| Formula | Space group | Case | experimental value | Theory | Remark | Result |
|---|---|---|---|---|---|---|
| ZrWTi₂Si₄ | I4̄m2, #119 | - | - | r²SCAN | - | formation energy from the elements -0.2 eV per atom |
| gallium(III) arsenide (GaAs) | - | -1.5% uniaxial strain along [110], other dimensions held | unstrained GaAs (sphalerite, F-43m): band gap = 1.43 eV (at Γ) | r²SCAN | - | calculated Eg 1.0 eV |
| B19 WIr | - | - | volume = 14.78 Å³/atom (diffraction) | r²SCAN | - | mean atomic volume 15 Å^3/atom |
| 2H-silver indium oxide | - | - | AgInO2 (3-layer polytype, R-3m): highest zone-centre phonon = 614 cm⁻¹ (powder, Raman) | PET-OMAD-S (machine-learned potential) | without LO-TO splitting | maximum zone-center phonon frequency (no LO-TO splitting) 639 cm⁻¹ |